First-principles data

## rhombohedral ScBi₃S₆ (space group R3̄, rhombohedral), P_S center (site 2 of 2), 1-in-24 replacement
r2SCAN+D3(BJ) results
computed largest gap near EF: 1.207 eV
computed gap between the highest occupied and lowest unoccupied levels: 0.648 eV

## CuMoO₄-III, Co_Cu center, 1-in-4 replacement
HSE06 results
remark: not the ground state; doubtful
computed largest gap near EF: 2.135 eV

## tetragonal MnRh₂S₄ (space group I4₁/amd, tetragonal)
PBEsol results
computed largest gap near EF: 0.491 eV
computed gap between the highest occupied and lowest unoccupied levels: 0.491 eV

## cubic MgO₂ (space group Pa3̄, cubic), Pt_Mg center, doped with 25% platinum
PBEsol results
computed largest gap near EF: 1.901 eV
computed gap between the highest occupied and lowest unoccupied levels: 0.000 eV
experiment: MgO2 (Pa-3): optical gap = 4.41 eV (nanostructure, UV-Vis absorption)

## stannite Cu₂CdGeSe₄ (space group I4̄2m, tetragonal), Ru_Cu center, doped with 6.25% ruthenium
HSE06 results
remark: doubtful
computed largest gap near EF: 0.518 eV
computed gap between the highest occupied and lowest unoccupied levels: 0.518 eV
experiment: undoped Cu2CdGeSe4 (I-42m): band gap = 1.14 eV (powder, external quantum efficiency edge)

## orthorhombic RbC₂N₂I₃ (space group Pmmn, orthorhombic)
LAK results
computed largest gap near EF: 3.451 eV
computed gap between the highest occupied and lowest unoccupied levels: 3.451 eV

## vacancy-ordered double perovskite Rb₂PtCl₆ (space group Fm3̄m, cubic), Sr_Rb center, 1-in-8 replacement
HSE06 results
computed largest gap near EF: 2.984 eV
computed gap between the highest occupied and lowest unoccupied levels: 0.000 eV

## rhombohedral Mg₅ZnO₆ (space group R32, rhombohedral)
MGGAC results
computed largest gap near EF: 3.632 eV
computed gap between the highest occupied and lowest unoccupied levels: 3.632 eV

## ilmenite-type NiTiO₃
MN15 results
remark: not the ground state
computed largest gap near EF: 5.526 eV
computed gap between the highest occupied and lowest unoccupied levels: 5.526 eV
largest single-site spin moment (m_max): 1.672 Bohr magnetons
experiment: ordered moment = 2.2 μB (trigonal, for Ni, 4.2 K)

## monoclinic Ag₂In₂S₃Se (space group C2, monoclinic)
HSE06 results
computed largest gap near EF: 1.389 eV
computed gap between the highest occupied and lowest unoccupied levels: 1.389 eV

## monoclinic La₂HfO₅ (space group C2/c, monoclinic), Cl_O center (site 1 of 3), doped with 2.5% chlorine
HSEsol results
computed largest gap near EF: 3.515 eV
computed gap between the highest occupied and lowest unoccupied levels: 1.150 eV
total spin moment ms of the cell: 1 Bohr magnetons
largest single-site spin moment (m_max): 0.052 Bohr magnetons

## rhombohedral Bi₂S₂Te (space group R3m, rhombohedral)
r2SCAN results
computed largest gap near EF: 0.956 eV
computed gap between the highest occupied and lowest unoccupied levels: 0.956 eV

## trigonal MgCd₄Hg₃S₈ (space group P3m1, trigonal), Al_Hg center (site 3 of 3), 1-in-9 replacement
HSE06 results
computed largest gap near EF: 1.080 eV
computed gap between the highest occupied and lowest unoccupied levels: 0.000 eV

## tetragonal CaZnSi₂N₄ (space group I4̄, tetragonal)
HSE06 results
computed largest gap near EF: 4.153 eV
computed gap between the highest occupied and lowest unoccupied levels: 4.153 eV

## orthorhombic Al₄CO₄ (space group Cmc2₁, orthorhombic), As_Al center (site 3 of 3), 1-in-16 replacement
optB86b-vdW results
computed largest gap near EF: 3.245 eV
computed gap between the highest occupied and lowest unoccupied levels: 3.245 eV

## Na2Mn3Cl8 (space group R-3m), I substituting for Cl (3-fold site), 1 in 16
r2SCAN results
computed largest gap near EF: 2.794 eV
computed gap between the highest occupied and lowest unoccupied levels: 2.794 eV